When VN (Fm-3m) is measured, the volume is 8.79 Å³/atom (diffraction). When WC-type vanadium nitride (No. 187) is calculated with r²SCAN, the V/N is 8.5 Å³/atom.

When Ir1 Se4 Tl1 Zn2 (No. 164) is calculated with HSE, the V/N is 23.1 Å³/atom.

We ran r²SCAN on B1 Pt3 (No. 8) and found that its V/N is 13.6 Å³/atom.

When Al2 K1 Na1 S2 Te2 (No. 15) is calculated with r²SCAN+rVV10, the V/N is 29.1 Å³/atom.

When Co1 Ge2 Th1 (No. 63) is calculated with r²SCAN, the V/N is 18.4 Å³/atom.

When MgScTa2N4 (P-3m1) is calculated with r²SCAN, the V/N is 10.6 Å³/atom.

We ran r²SCAN on Na3 O4 Pt1 (No. 87) and found that its V/N is 13.3 Å³/atom.

When Ga2 Nb3 O8 (No. 8) is calculated with r²SCAN, the V/N is 14.9 Å³/atom.

We ran r²SCAN on InGa3N4 (Pmc21) and found that its V/N is 12.3 Å³/atom.

We ran r²SCAN on Cd2 Cu8 Gd1 Li1 S12 Se4 Sn4 (No. 6) and found that its V/N is 21.7 Å³/atom.

We ran r²SCAN+rVV10 on Bi2 Cl1 O2 Se1 (No. 129) and found that its V/N is 19.3 Å³/atom.

When Au1 Ru1 Ta2 (No. 123) is calculated with r²SCAN, the V/N is 16.6 Å³/atom.

When La6NbO12 (R-3) is calculated with GGA-PBEsol, the V/N is 15.7 Å³/atom.

We ran r²SCAN on C2 Cd1 Te1 Zr3 (No. 156) and found that its V/N is 18.3 Å³/atom.

When Zn8TeSe7 (F-43m) is calculated with r²SCAN, the V/N is 23.4 Å³/atom.

When Pt6 Rh29 Ta5 (No. 187) is calculated with GGA-PBEsol, the V/N is 14.1 Å³/atom.